At the r2SCAN level, CuPt2ScO6 (Cm) shows a formation enthalpy of -1.5 eV/atom. According to r2SCAN+rVV10, RhTiS3 (P2_1/m) has a total magnetic moment per atom of 0.0 μB/atom. According to r2SCAN+U, Cu3HgMnSbO6 (C2) (remark: the magnetic order is undecided) has a total magnetic moment per atom of 0.0 μB/atom. At the r2SCAN+rVV10 level, Be2CON2 (Pmn2_1) shows a mean atomic volume of 7 Å³ per atom. According to PET-OMat, harmonic, on a structure that the potential relaxed and DFT didn't, CaIr2O5 (Pnnm) has a lowest Γ-point optical phonon frequency from a machine-learned potential (negative if imaginary) of 34 1/cm, a highest Γ-point phonon frequency without LO-TO splitting (machine-learning potential) of 712 1/cm, a phonon ω_min over cell-doubling q (ML potential, < 0 if imaginary) of 19 1/cm, a wavenumber of the largest imaginary mode from a machine-learned force field (written as negative, 0 if absent) of 0 1/cm, a maximum phonon frequency (machine-learning potential) of 718 1/cm and a first moment of the normalised phonon DOS from a machine-learned potential of 375 1/cm. According to r2SCAN+rVV10, TiSe3 (P21/m) (no spin) has a mean atomic volume of 22 Å³ per atom. At the r2SCAN level, SrCa2RuH8 (P-3m1) shows a total magnetic moment per atom of 0.0 μB/atom. According to r2SCAN, TaIr3 (P6_3/mmc) (spin-paired calculation) has a mean atomic volume of 15 Å³ per atom. Experiment gives TaIr3 (Pm-3m) a volume of 14.70 Å³/atom (diffraction). According to r2SCAN+U, NiGeIrO6 (P312) has a ρ of 7.52 g/cm³. At the r2SCAN level, CaFe2ScN3 (P4_2/mmc) shows a maximum local magnetic moment of 2.72 Bohr magnetons, a magnetization of 0.00 T and a ferromagnetic stabilization energy relative to the lowest competing magnetic order of -364.7 meV per magnetic atom. According to PBEsol, C38-type manganese aluminum germanide has a ρ of 5.95 g/cm³, an energy above the convex hull of competing phases of 21 meV/atom and an electronic DOS g(E_F) of 0.60 per eV per atom. In experiments on it, the density is 5.65 g/cm³ (tetragonal). At the r2SCAN level, Ba(O2)3 (C2/c) (remark: not an altermagnet) shows a degree of spin polarisation of a current flowing in the best direction of 0.00 %, a max. AM spin splitting of 0.00 eV and a mean altermagnetic spin-splitting energy ⟨ΔE⟩ of 0.000 eV. According to r2SCAN+U, PbCu2O3 (C2/c) has a mean atomic volume of 14 Å³ per atom. At the r2SCAN level, Pt4Si (Cmmm) shows a mean atomic volume of 15 Å³ per atom. At the r2SCAN level, Y4ZrSi (P-1) shows a calculated VBM–CBM gap of 0.0 eV. According to r2SCAN, SrMn3HfN5 (Cmcm) has a mean atomic volume of 13 Å³ per atom.